{"formula": "cubic AlP", "case": "(110) face, 9.7 Å film", "xc": "SCAN", "electron affinity (EA) [eV]": 4.72}
{"formula": "stishovite (SiO2)", "sg": "P4_2/mnm", "case": "(110) face, 9.0 Å film", "xc": "PBE+D3", "electron affinity (EA) [eV]": 4.32, "experiment": "SiO2 (amorphous): electron affinity = 0.9 eV (300 K, approximate)"}
{"formula": "WS2", "case": "neutral S antisite on the W site in a sheet, 36-atom cell", "xc": "HSE06", "electron affinity (EA) [eV]": 4.72}
{"formula": "HfZrO4", "sg": "Pmmn", "case": "(010) face, 5.3 Å film", "xc": "PBE0@PBE", "electron affinity (EA) [eV]": 1.08}
{"formula": "WMoSe4", "case": "sheet", "xc": "PBE", "electron affinity (EA) [eV]": 3.63}
{"formula": "rock salt MgS", "sg": "Fm-3m", "case": "(001) face, 13.1 Å film", "xc": "r2SCAN+rVV10", "electron affinity (EA) [eV]": 2.46}
{"formula": "BiSb3Se3Te3", "case": "neutral Se antisite on the Te site (site 3 of 3) in a sheet, 20-atom cell", "xc": "PBEsol", "remark": "doubtful", "electron affinity (EA) [eV]": 4.65}
{"formula": "ZrPtSe2Te2", "sg": "Pm", "case": "ultrathin sheet, 1 layer", "xc": "PBE+D3(BJ)", "remark": "doubtful", "electron affinity (EA) [eV]": 4.61}
{"formula": "HgZnSSe", "sg": "R3m", "case": "(11-20) face, 6.2 Å film", "xc": "LDA", "electron affinity (EA) [eV]": 4.08}
{"formula": "CuGaAsCl", "sg": "Cc", "case": "(010) surface, 3.9 Å film", "xc": "PBE", "electron affinity (EA) [eV]": 3.45}
{"formula": "AgInAsI", "sg": "R3m", "case": "(11-20) face, 4.3 Å film", "xc": "LDA", "electron affinity (EA) [eV]": 3.76}
{"formula": "alpha-LiAlO2", "sg": "R-3m", "case": "(11-20) surface, 7.0 Å film", "xc": "PBE0@PBE", "electron affinity (EA) [eV]": 1.68}
{"formula": "SnSi5", "sg": "I-4m2", "case": "(100) face, 7.9 Å film, hydrogen-capped", "xc": "PBE", "electron affinity (EA) [eV]": 3.65}
{"formula": "hexagonal La2O2S", "case": "(11-20) face, 10.2 Å film", "xc": "PBE", "electron affinity (EA) [eV]": 1.71}
{"formula": "SnPtS4", "sg": "P2/m", "case": "sheet, 1 layer", "xc": "PBE+D3(BJ)", "electron affinity (EA) [eV]": 4.83}
{"formula": "In2NP", "sg": "R3m", "case": "(11-20) face, 7.6 Å film", "xc": "PBEsol", "electron affinity (EA) [eV]": 4.57}
{"formula": "orthorhombic GeS", "sg": "Pnma", "case": "ultrathin sheet, 1 layer", "xc": "LDA", "electron affinity (EA) [eV]": 3.57, "experiment": "GeS (Pnma): electron affinity = 4.11 eV (photoemission ionisation energy minus band gap)"}
{"formula": "ZnSiN2", "sg": "P3m1", "case": "(11-20) face, 10.7 Å film", "xc": "HSE06@PBE", "electron affinity (EA) [eV]": 3.70}
{"formula": "Bi3Sb3Se4Te5", "sg": "Cm", "case": "ultrathin sheet, 1 layer", "xc": "rVV10", "remark": "doubtful", "electron affinity (EA) [eV]": 4.57}
{"formula": "β-GaS", "case": "ultrathin sheet, 1 layer", "xc": "PBE+D3(BJ)", "electron affinity (EA) [eV]": 3.72}
{"formula": "MgZnSSe", "sg": "P3m1", "case": "(11-20) face, 8.1 Å film", "xc": "HSEsol", "electron affinity (EA) [eV]": 3.28}
{"formula": "SnGeO4", "sg": "Cmmm", "case": "(010) face, 9.8 Å film", "xc": "PW91", "electron affinity (EA) [eV]": 6.21}
{"formula": "YSc3InN5", "sg": "I4mm", "case": "(110) face, 4.6 Å film", "xc": "HSE06+D3(BJ)", "electron affinity (EA) [eV]": 1.92}
{"formula": "As2Se3", "sg": "C2/m", "case": "ultrathin sheet, 2 layers", "xc": "PBE+D3(BJ)", "electron affinity (EA) [eV]": 4.39}
{"formula": "rock salt ZnO", "case": "(001) face, 8.5 Å film", "xc": "HSEsol", "electron affinity (EA) [eV]": 3.85, "experiment": "ZnO (P63mc): electron affinity = 4.35 eV (approximate)"}
{"formula": "KCaCO3F", "case": "(11-20) film, about 8 Å thick, with Se for the outermost O", "xc": "PBEsol", "electron affinity (EA) [eV]": 2.22}
{"formula": "HfSSe", "sg": "P3m1", "case": "ultrathin sheet, 1 layer", "xc": "LDA", "electron affinity (EA) [eV]": 5.30}
{"formula": "orthorhombic BaCeO3", "sg": "Pnma", "case": "(001) face, 12.4 Å film", "xc": "HSE06", "electron affinity (EA) [eV]": 2.04}
{"formula": "Ge2Sn", "sg": "P-3m1", "case": "(10-11) surface, 3.5 Å film, hydrogen-capped", "xc": "PBE", "electron affinity (EA) [eV]": 4.36}
{"formula": "SnMgO2", "sg": "P21/m", "case": "(010) surface, 5.3 Å film", "xc": "HSE06@PBE", "electron affinity (EA) [eV]": 2.83}
{"formula": "β-Si3N4", "sg": "P63/m", "case": "(0001) surface, 4.4 Å film", "xc": "PBE", "electron affinity (EA) [eV]": 4.56, "experiment": "Si3N4 (amorphous): electron affinity = 2.1 eV"}
{"formula": "WSSe", "sg": "R3m", "case": "ultrathin sheet, 2 layers", "xc": "PBE+D3(BJ)", "remark": "doubtful", "electron affinity (EA) [eV]": 4.52}